First-principles data

In2GaPAs2 (space group Imm2) by PET-OMat-S (machine-learned potential) => atomic volume 26.5 Å³/atom
W2MoN3(10-10) slab (space group P-62m), 17.2-Å-thick slab by PBE => electron work function 4.57 eV
Cd2Zn3SeTe4 (space group Cm), neutral vacancy on the Te sublattice (V_Te) (site 4 of 4), 30-atom simulation cell by HSE03 => computed largest gap near EF 1.490 eV, computed electronic gap between occupied and empty levels 1.490 eV
Pb3S2Se (space group I4/mmm) by PBEsol => atomic volume 26.7 Å³/atom
Ta2V3CN4(110) slab (space group I4/mmm), 4.2-Å-thick slab by r²SCAN => density of states N(E) averaged over approximately EF ± 0.2 eV 0.660 states/eV per atom
GeTe, two-dimensional structure by PBEsol => electron affinity (EA) 3.47 eV
In3Ga3Sb2As4(010) slab (space group Cm), 19.2-Å-thick slab by r²SCAN => E_surf 0.58 J m-2
YScTa2O8 (space group P2) by HSE06 => computed largest gap near EF 5.810 eV, computed electronic gap between occupied and empty levels 5.810 eV
Ni(111) slab (space group Fm-3m), 4.0-Å-thick slab by PW91 => electron work function 5.10 eV; vs experimental value: work function 5.2 eV ((111) face)
TaWGe2Si2(010) slab (space group Amm2), 9.3-Å-thick slab by PBE => electron work function 4.26 eV
LaB6 (space group Pm-3m) by PET-MAD-S 1.6 (machine-learned potential) => atomic volume 10.4 Å³/atom; vs experimental value: volume 10.26 Å³/atom (diffraction)
GeC (space group Cm), In substituting for Ge (In_Ge) (site 5 of 5), substituted fraction x = 1/15 by LDA (remark: doubtful: it includes the strain energy of another functional's geometry) => substitution energy E_sub 2.67 eV